DFT results

crystal, space group, system, functional, remark, result, measured
anatase (titania), -, [001] axis strained uniaxially by -2%, GW (G0W0@PBE), -, calculated minimum direct band gap 3.985 eV, "unstrained TiO2 (anatase, I41/amd): smallest direct gap = 3.98 eV (experiment quoted from earlier work)"
Ni2Cu13Sb12, C2, -, PBE, -, net magnetization 0.00 μB/atom, -
CuAsCl4, "C2/m, No. 12", -, LDA, doubtful: it includes the strain energy of another functional's geometry, formation energy per atom -0.68 eV atom⁻¹, -
rhombohedral germanium monotelluride, -, biaxially strained by -2.4% in the (10-10) plane, r2SCAN, -, calculated minimum direct band gap 0.818 eV, -
Al3NP2, "C222, No. 21", [100] axis strained uniaxially by +1%, PBEsol, -, ΔE vs. the undeformed cell 0.557 meV/atom; axial stress under uniaxial loading (tensile positive) 1.125 GPa, -
ZrTaC2, "R-3m, No. 166", -, PBEsol, -, mass density 10.43 g/cm^3; average nearest-neighbor distance 2.259 Å; unit cell dimension a 3.216 Å; cell length c 31.59 Å; average distance from the Zr site to its 6 nearest neighbors 2.315 Å, -
Ga3O4, "Fd-3m, No. 227", -, GFN1-xTB (tight binding), -, volume per atom 11.8 Å³/atom, -
Ca2NiAs2O8, "C2/m, No. 12", -, PBE+U, -, largest on-site spin moment 1.800 Bohr magnetons, -
Ag2NiSn, Pmm2, -, PBEsol, -, mass density 10.10 g/cm^3; average nearest-neighbor distance 2.760 Å; unit cell dimension a 4.542 Å; unit-cell parameter b 5.911 Å; cell length c 4.816 Å; average distance from the Ni site to its 12 nearest neighbors 2.834 Å, -
SiC (silicon carbide), "Pmma, No. 51", pressurized to 8 GPa, r2SCAN, -, volume per atom 10.1 Å³/atom, SiC (R3m) at ambient pressure: volume = 10.36 Å³/atom (diffraction)
TaTi2NbO8, "Pmmm, No. 47", -, PBEsol, doubtful, volume per atom 11.1 Å³/atom, -
V3Mn, "Cmmm, No. 65", [001] axis strained uniaxially by +1.2%, PBE, -, average DOS within approximately ±0.2 eV of the Fermi level 0.992 states/eV per atom; ΔE vs. the undeformed cell 1.113 meV/atom; axial stress under uniaxial loading (tensile positive) 2.399 GPa, -
Ba4InNbO8, "C2/m, No. 12", -, WC, -, calculated E_gap 2.53 eV, -
open-framework silicon (Si24), "Cmcm, No. 63", biaxially strained by +3% in the (100) plane, PBEsol, -, calculated minimum direct band gap 0.627 eV, "unstrained Si (Cmcm): smallest direct gap = 1.51 eV (single crystal, optical absorption)"
CuAu-ordered InGaSb2, "P-4m2, No. 115", -, PBEsol, -, formation energy per atom -0.08 eV atom⁻¹, -
HfSiO4 (hafnium orthosilicate), "F-43m, No. 216", -, optB86b-vdW, without LO-TO splitting, top zone-centre optical mode 1064 cm⁻¹, "HfSiO4 (I41/amd): highest zone-centre phonon = 1022 cm⁻¹ (powder, Raman spectroscopy)"
ScAlN2, Cm, -3% uniaxial strain along [001], r2SCAN, -, directional harmonic mean hole mass ⟨1/mh*⟩⁻¹ 0.784 m_e; ΔE vs. the undeformed cell 1.918 meV/atom; axial stress under uniaxial loading (tensile positive) -1.395 GPa, -
Ge4SSe3, "Cc, No. 9", -, r2SCAN+rVV10, -, formation energy per atom -0.24 eV atom⁻¹, -
Cs2CdSeSO6, R3m, at 4.5 GPa, LDA, -, directional harmonic mean hole mass ⟨1/mh*⟩⁻¹ 1.954 m_e, -
Hf2MoCN2, "P-3m1, No. 164", -, SevenNet-0 (machine-learned potential), without LO-TO splitting, top zone-centre optical mode 536 cm⁻¹, -
BaCaTi2O6, "Fm-3m, No. 225", biaxially strained by +1.2% in the (001) plane, PET-OMat-S+D3(BJ) (machine-learned potential), -, ΔE vs. the undeformed cell 3.710 meV/atom; mean biaxial stress (tension positive) 3.962 GPa, -
Co21In2Ge6, "Fm-3m, No. 225", -, PBE, -, unit cell dimension a 11.43 Å, -
layered hexagonal MgMoN2, -, -, HSE06, -, calculated minimum direct band gap 2.734 eV, -
IrV3O6, R3m, -, PBE, -, volume per atom 21.1 Å³/atom, -